DFT results

According to LAK, a neutral As vacancy (site 1 of 2) in Al7P5As2 (space group R3m) (56-atom cell) has a theoretical electronic gap between occupied and empty levels of 0.000 eV.
According to PET-MAD-S 1.6 (machine-learned potential), ScZr2Rh4Zn (space group R-3m, rhombohedral) (remark: without LO-TO splitting) has a highest Γ-point phonon frequency of 262 cm^-1.
At the r2SCAN+SOC level, a neutral Ta-on-Ti antisite in Ti2TaB6 (space group P-31m) (54-atom cell) shows an electronic density of states near the Fermi level (within about 0.4 eV) of 0.219 states/eV per atom.
In the lab, InSb (F-43m) shows a shear modulus of 22.1 GPa (isotropic average of measured elastic constants), a Young's modulus of 61.9 GPa (zincblende, isotropic polycrystal average), a C11 of 67.2 GPa (zincblende, 298 K), a C12 of 36.7 GPa (zincblende, 298 K), a C44 of 30.2 GPa (ZnS type, single crystal, adiabatic) and a Poisson's ratio of 0.298 (isotropic average of measured elastic constants). At the MACE-MPA-0 (machine-learned potential) level, InSb shows a Voigt–Reuss–Hill shear modulus of 16.91 GPa, a VRH-averaged elastic modulus E of 44.48 GPa, an elastic tensor component C11 of 52.42 GPa, an elastic tensor component C12 of 34.06 GPa, an elastic tensor component C44 of 25.43 GPa and a Poisson's ratio (Voigt–Reuss–Hill average) of 0.316.
At the hybrid DFT (HSE06) level, the (11-20) surface of GdAl2Si2 (space group P-3m1) (6.3 Å film) shows a theoretical band gap of 0.0 eV.
At the DFT (r2SCAN) level, RbTeS2 (space group P1, triclinic) shows a Voigt–Reuss–Hill shear modulus of 6.55 GPa, a VRH-averaged elastic modulus E of 17.30 GPa, a highest Γ-point phonon frequency of the simulation cell of 471.8 cm^-1, a Poisson's ratio (Voigt–Reuss–Hill average) of 0.322, a polycrystalline longitudinal sound velocity of 2.689 km/s and a transverse elastic wave velocity in the polycrystal of 1.379 km/s.
At the DFT (PBEsol) level, Zr4AlC2Sb (space group P-6m2, hexagonal) shows an electronic density of states near the Fermi level (within about 0.4 eV) of 0.416 states/eV per atom.
At the DFT (PBEsol) level, MnNi14As (space group P4/mmm) shows an electronic density of states near the Fermi level (within about 0.4 eV) of 1.399 states/eV per atom, a degree of spin polarisation around E_F of -35.17 % and a largest local spin magnetic moment μ_spin of 3.048 μB.
According to PET-OMAD-S (machine-learned potential), the (11-20) facet of RhAl3 (space group P63/mmc, hexagonal) (8.5 Å thick layer) has an E_surf of 1.3 J/m^2.
According to hybrid DFT (HSE06), the (110) facet of SrAuBi (space group F-43m, cubic) (12.5 Å thick layer) has an IP of 3.7 eV.
At the HSE12 level, MgBeHg6S8 (space group F-43m, cubic) shows an electron band mass of 0.15 m0.
Experimentally, undoped SnO2 (rutile, P42/mnm) has a band gap of 3.6 eV (direct, low temperature). At the MS-B86bl level, Zr incorporated on the Sn sublattice (ZrSn) in cassiterite (SnO2) (substitution level 1/8) shows a theoretical largest eigenvalue gap in the neighborhood of the Fermi level of 1.644 eV and a theoretical electronic gap between occupied and empty levels of 1.644 eV.